DFT results

EAM (force field) gives Cu4Ni (C2/m, No. 12) a volume of 11.7 Å³ per atom.
DFT (PBEsol) gives AuCuIn2 (P-3m1) a volume of 20.0 Å³ per atom.
rev-vdW-DF2 predicts that beta-anhydrous magnesium chloride (P-3m1, No. 164) has a volume of 22.1 Å³ per atom. Experimentally, MgCl2 (P-3m1) has a volume of 22.68 Å³/atom (diffraction).
DFT (PBEsol) gives ordered Hg0.5Zn0.5Te (P-4m2, No. 115) a volume of 31.1 Å³ per atom.
DFT (PBE) gives ordered TiNiSi0.5Ge0.5 (Pmn21, No. 31) a volume of 13.6 Å³ per atom.
DFT (PBEsol) gives zirconium disulphide (P21/c, No. 14) a volume of 19.9 Å³ per atom.
PBE+D3(BJ) gives MoSeTe (P63mc, No. 186) a volume of 21.7 Å³ per atom.
PBEsol+D3 gives Sn2CdCaO6 (R3, No. 146) a volume of 13.0 Å³ per atom.
MACE-MPA-0+D3(BJ) (machine-learned potential) gives stannic fluoride (I4/mmm, No. 139) a volume of 14.0 Å³ per atom. Experimentally, it has a volume of 13.01 Å³/atom (diffraction).
SevenNet-l3i5 (machine-learned potential) gives Pt5Er (Cmmm, No. 65) a volume of 18.4 Å³ per atom.
DFT (PBE) gives NiCoFe (Imm2, No. 44) a volume of 11.2 Å³ per atom.
DFT (PBE) gives ordered Al0.5Ga0.5N (R-3m, No. 166) a volume of 9.1 Å³ per atom.